Task: estimate the SevenNet-0 (machine-learned potential) result for CaS3Sn (R-3c).
Answer: formation energy -0.90 eV/atom

Task: estimate the DFT (PBEsol) result for GaSe5SrTa (C2/c).
Answer: formation energy -0.90 eV/atom

Task: estimate the WC result for Mg2S4SeZn3 (Imm2).
Answer: formation energy -1.02 eV/atom

Task: estimate the r2SCAN+rVV10 result for Mg2Si (P63/mmc).
Answer: formation energy 0.17 eV/atom
In experiments on Mg2Si (Fm-3m), the formation enthalpy is -67 kJ/mol.

Task: estimate the N12 result for Hg5S2Te3 (Imm2).
Answer: formation energy -0.10 eV/atom

Task: estimate the PET-MAD-S 1.6 (machine-learned potential) result for Cs3F6Rh (R-3).
Answer: formation energy -2.62 eV/atom

Q: What does SevenNet-l3i5 (machine-learned potential) give for AsScSeTe2 (R-3m) (remark: doubtful: it includes the strain energy of another functional's geometry)?
A: The formation energy is -0.69 eV/atom.

Q: What does hybrid DFT (HSE06) give for As2BaCa (P-6m2) (remark: doubtful: it includes the strain energy of another functional's geometry)?
A: The formation energy is -1.23 eV/atom.

Q: What does PET-OMat-S (machine-learned potential) give for Al3GaIn2N6 (P3m1)?
A: The formation energy is -0.71 eV/atom.

Q: What does DFT (PBEsol) give for HIN2Sr4 (R-3m)?
A: The formation energy is -0.96 eV/atom.

Q: What does DFT (LDA) give for InPtZn2 (I-4m2)?
A: The formation energy is -0.27 eV/atom.

Task: estimate the hybrid DFT (HSE06) result for CuIn2 (P4/mmm).
Answer: formation energy 0.04 eV/atom

Task: estimate the BEEF-vdW result for AsS2Sc3Se4 (Cm).
Answer: formation energy -1.37 eV/atom

Task: estimate the RPA@r2SCAN result for Hf5Sc (P-62m).
Answer: formation energy 0.00 eV/atom

Task: estimate the optB86b-vdW result for Fe4Ga4GeSi (C2/m) (remark: not the ground state; doubtful: it includes the strain energy of another functional's geometry).
Answer: formation energy -0.15 eV/atom

Q: What does DFT (LDA) give for LaYCu2In6 (Amm2) (remark: doubtful: it includes the strain energy of another functional's geometry)?
A: The formation energy is -0.36 eV/atom.

Q: What does LAK give for In3Te (R-3m)?
A: The formation energy is -0.19 eV/atom.

Task: estimate the N12 result for CoW2 (I4/mcm).
Answer: formation energy 0.02 eV/atom

Task: estimate the PET-MAD-S 1.6 (machine-learned potential) result for S2ScTl (R-3m).
Answer: formation energy -1.64 eV/atom

Q: What does optPBE-vdW give for Fe2HfPd9 (P-3m1) (remark: not the ground state)?
A: The formation energy is -0.33 eV/atom.

Task: estimate the MS-B86bl result for Ca2YZn3 (P4/mmm).
Answer: formation energy -0.25 eV/atom

Q: What does MACE-MPA-0 (machine-learned potential) give for La3Se6Y (P3m1)?
A: The formation energy is -1.92 eV/atom.

Q: What does rMS-RPBEl give for Mg2ZnCd3Se3Te3 (Cm)?
A: The formation energy is -0.68 eV/atom.

Q: What does MACE-MPA-0+D3(BJ) (machine-learned potential) give for Bi2BrIS2 (Pmm2) (remark: doubtful: it relaxed to a cell whose proportions differ from the given one's by over 8%)?
A: The formation energy is -0.68 eV/atom.